DFT results

tetragonal NiCoSi₄ (P4/mmm), (101)-oriented surface, 6.2 Å slab by BLYP → work function 4.48 eV
monoclinic NiRuSi₂ (P2₁), (100)-oriented surface, 9.1 Å slab by DFT (PBE) → work function 4.47 eV
B2 PdMn (Pm-3m), (110)-oriented surface, 17.4 Å slab by r2SCAN meta-GGA (remark: not the ground state) → work function 4.47 eV
ZrSnTe4 (P2/m), sheet, 2 layers by PBE+D3(BJ) → work function 5.18 eV
delafossite CoPdO₂ (R-3m), (11-20)-oriented surface, 8.6 Å slab by DFT (PBEsol) → work function 4.67 eV; vs experimental value: CoPdO2 (R-3m): work function 7.8 eV (single crystal, (0001) face, scanning tunnelling microscopy)
tetragonal MnCaSi (P4/nmm), (100)-oriented surface, 7.8 Å slab by DFT (PBEsol) → work function 3.28 eV
hexagonal VSe (vanadium monoselenide) (P6₃/mmc), (10-10)-oriented surface, 12.7 Å slab by DFT (PBEsol) → work function 4.58 eV
trigonal Pb₃SiC₂ (P3m1), freestanding sheet, 2-layer slab by rev-vdW-DF2 (remark: doubtful) → work function 4.71 eV
CsCl-type RuZr, (110)-oriented surface, 9.1 Å slab by r2SCAN meta-GGA → work function 4.29 eV
Ni (nickel), (0001) thin film, ~10 Å thick, outermost Ni replaced by Cu by vdW-DF2 → work function 5.02 eV
orthorhombic IrTiO₄ (Cmmm), (100)-oriented surface, 12.8 Å slab by DFT-LDA → work function 6.27 eV
orthorhombic NiPdGeSi (Pmn2₁), (100)-oriented surface, 5.1 Å slab by DFT (PBE) → work function 4.46 eV
NbSiAs, (100) thin film, ~10 Å thick, outermost As replaced by Ge by DFT (PBEsol) → work function 4.57 eV
tetragonal GaNiRuTi (P4mm), (110)-oriented surface, 4.3 Å slab by DFT (PBEsol) → work function 4.64 eV
HfSi₂ (hafnium disilicide), (110) thin film, ~11 Å thick, outermost Hf replaced by Nb by DFT (PBEsol) → work function 3.82 eV
2H graphite (carbon), freestanding sheet, 3-layer slab by MS2 (remark: doubtful) → work function 4.09 eV; vs experimental value: C (graphene, P63/mmc): work function 4.34 eV (monolayer, film)
TiNbGe2 (Cmmm), (010) surface, 4.7 Å film by DFT (PBE) → work function 3.89 eV
hexagonal ZrSiC₂ (P6₃mc), (10-10)-oriented surface, 14.6 Å slab by DFT (PBE) (remark: doubtful: the cells may differ in a second way, such as a distortion that only some of them made, so their differences needn't come from the stated change) → work function 4.00 eV
hexagonal molybdenum phosphide, (11-20)-oriented surface, 6.5 Å slab by RPBE → work function 4.44 eV
CrB-type nickel monoboride, (001)-oriented surface, 6.0 Å slab by DFT (PBEsol) → work function 5.31 eV
Nb₂CS₂, freestanding sheet by DFT-LDA → work function 5.85 eV
WGeSi, (110) thin film, ~14 Å thick, outermost Ge replaced by Pt by DFT-LDA → work function 5.31 eV
VB (vanadium monoboride), (001) thin film, thickness: approx. 9 Å by DFT (PBEsol) → work function 4.06 eV
monoclinic CoMo₂S₄ (C2/m), (001)-oriented surface, 5.4 Å slab by r2SCAN meta-GGA → work function 5.18 eV